We ran DFT (PBE) on lanthanum lutetium oxide (P3m1) and found that its calculated electronic band gap is 4.19 eV. When LaLuO3 (perovskite, Pnma) is measured, the optical gap is 5.6 eV.
When anti-ThCr2Si2-type BiCe2O2 is calculated with DFT (PBE), the formation enthalpy is -2.60 eV atom⁻¹.
When W3Mo4 (R3m) is calculated with DFT (PBEsol), the a-axis length is 4.441 Å and the lattice parameter c is 19.00 Å.
We ran DFT-LDA on a (100)-oriented PdRb2Te2 surface (Immm) (4.0 Å slab) and found that its surface energy is 0.55 J/m2.
When a neutral Cu interstitial in SiGe5N8 (Pm) (28-atom cell, from the pure elements) is calculated with DFT (PBEsol) (remark: doubtful), the formation energy is 3.06 eV.
When the (100) surface of BaCdPF (P4/nmm) (8.7 Å film) is calculated with r2SCAN meta-GGA, the E_vac − E_VBM is 3.72 eV.
When a (111)-oriented L12 Ag3Mg surface (Pm-3m) (4.7 Å slab) is calculated with r2SCAN meta-GGA, the average nearest-neighbor distance ⟨dNN⟩ is 2.868 Å, the distance between the top and bottom atomic planes of the slab is 2.334 Å and the shortest interatomic distance is 2.868 Å.
When the (010) surface of NbVO5 (Cm) (9.3 Å film) is calculated with DFT-LDA, the E_vac − E_VBM is 6.89 eV.
We ran optB88-vdW on a neutral O vacancy (next to 2 Sn) in SnNbBa2O6 (P4/mmm) (30-atom simulation cell) and found that its average DOS within approximately ±0.4 eV of the Fermi level is 0.072 states/eV per atom.
When a Sn atom occupying an Al lattice site (site 1 of 3) in Al6WNb (Cmmm) (1 of 24 replaced) is calculated with DFT (PBEsol) (remark: doubtful), the average DOS within approximately ±0.4 eV of the Fermi level is 0.388 states/eV per atom.
We ran HSEsol on the (001) surface of cassiterite (tin dioxide) (8.1 Å slab) and found that its E_vac − E_VBM is 7.77 eV. Measurements on SnO2 (rutile, P42/mnm) find an ionisation energy of 8.5 eV.
When a Mg atom occupying a Ti lattice site in CrTiB4 (P6/mmm) (1 of 4 replaced) is calculated with r2SCAN meta-GGA, the average DOS within approximately ±0.4 eV of the Fermi level is 0.348 states/eV per atom, the electron spin polarization in an energy window around EF is 45.36 %, the total magnetization of the cell is 7.636 μB and the maximum local spin moment is 2.214 μB.
We ran DFT (PBEsol) on a (110)-oriented CoMnBe2 surface (Fm-3m) (3.7 Å slab) and found that its average DOS within approximately ±0.2 eV of the Fermi level is 0.627 states/eV per atom, its electron spin polarization in an energy window around EF is -33.70 % and its maximum local spin moment is 3.076 μB.
When Li substituting for Au in CaAu2Cd (Fm-3m) (1 in 16) is calculated with r2SCAN meta-GGA, the average DOS within approximately ±0.4 eV of the Fermi level is 0.366 states/eV per atom.
When a (11-20)-oriented ordered Mg0.5Zn0.5O surface (R3m) (9.8 Å slab) is calculated with PBE0@PBE, the calculated lowest direct band-gap energy E_dir is 4.389 eV. In the lab, Mg0.5Zn0.5O (alloy, P63mc) shows a band gap of 4.5 eV (film).
We ran DFT-LDA on a sheet of HSnPO3 (Cc) (2 layers) and found that its E_vac − E_VBM is 6.01 eV.
When a (10-10)-oriented Ga3PAs2 surface (P6_3mc) (6.8 Å slab) is calculated with DFT (PBEsol), the surface energy is 0.62 J/m2.
When a neutral S vacancy (site 4 of 4) in Hf3ZrS8 (C2/m) (24-atom cell) is calculated with HSE06 hybrid DFT (remark: doubtful: the moment doesn't fit the electron count, so bands are partly filled on this k-mesh), the calculated largest spacing between adjacent energy levels near the Fermi level is 0.786 eV, the calculated ε(lowest unoccupied) − ε(highest occupied) is 0.000 eV, the total magnetization of the cell is 1 μB and the maximum local spin moment is 0.112 μB.
We ran HSE06 hybrid DFT on a nanosheet of ordered Hf0.5Zr0.5S2 and found that its conduction band minimum below the vacuum level is 5.01 eV.
We ran DFT (PBEsol) on the (110) surface of PdPb4 (Ccce) (8.8 Å film) (remark: doubtful) and found that its average DOS within approximately ±0.2 eV of the Fermi level is 0.401 states/eV per atom.
When a Nb atom occupying a Hf lattice site (site 2 of 2) in HfWO4 (Pmmm) (1 of 6 replaced) is calculated with DFT (PBEsol) (remark: doubtful: the cells may differ in a second way, such as a distortion that only some of them made, so their differences needn't come from the stated change), the substitutional energy is 2.20 eV.
When dinickel boride (I4/mcm) is calculated with DFT (PBE), the average DOS within approximately ±0.2 eV of the Fermi level is 0.633 states/eV per atom.
We ran SCAN on a neutral Zr vacancy in ZrCd2O4 (Fd-3m) (28-atom simulation cell) and found that its total magnetization of the cell is 4 μB and its maximum local spin moment is 0.710 μB.
When a neutral Te vacancy (site 5 of 9) in a sheet of Bi5SbTe9 (30-atom simulation cell) is calculated with DFT (PBEsol), the E_vac − E_VBM is 4.86 eV.
We ran DFT (PBE) on Cd4Au3AgSb4 (P-43m) and found that its volume per atom is 24.8 A^3/atom.
When α-Ga2O3 (R-3c) is calculated with DFT (PBE) (remark: doubtful: it includes the strain energy of another functional's geometry), the formation enthalpy is -1.77 eV atom⁻¹. Measurements on Ga2O3 (β, C2/m) find a formation enthalpy of -260.3 kcal/mol (298 K).
When MoSi (P2_13) is calculated with DFT (PBEsol) (remark: doubtful: it includes the strain energy of another functional's geometry), the formation enthalpy is -0.42 eV atom⁻¹.
We ran HSE06 hybrid DFT on a neutral B vacancy (site 3 of 4) in ordered Al0.5Ga0.5B2N3 (Pm) (24-atom simulation cell) and found that its calculated largest spacing between adjacent energy levels near the Fermi level is 1.385 eV, its calculated ε(lowest unoccupied) − ε(highest occupied) is 0.824 eV, its total magnetization of the cell is 1 μB and its maximum local spin moment is 0.534 μB.
We ran DFT (PBE) on In2SeS (Pmn21) and found that its a-axis length is 4.089 Å, its cell length b is 4.980 Å, its lattice parameter c is 10.86 Å, its density is 5.116 g/cc, its average nearest-neighbor distance ⟨dNN⟩ is 2.589 Å and its shortest interatomic distance is 2.545 Å.
When a (001)-oriented film of indium monotelluride (thickness ≈ 9 Å, Zn substituted for the outermost In) is calculated with AM05, the average DOS within approximately ±0.2 eV of the Fermi level is 0.331 states/eV per atom.
We ran PET-MAD-S 1.6+D3(BJ) (machine-learned potential) on the (11-20) surface of Al2AsSb (R3m) (10.4 Å film) and found that its surface energy is 0.80 J/m2.
When Ti2CO (R-3m) is calculated with DFT-LDA (remark: without LO-TO splitting), the ω_max(Γ) is 713 1/cm.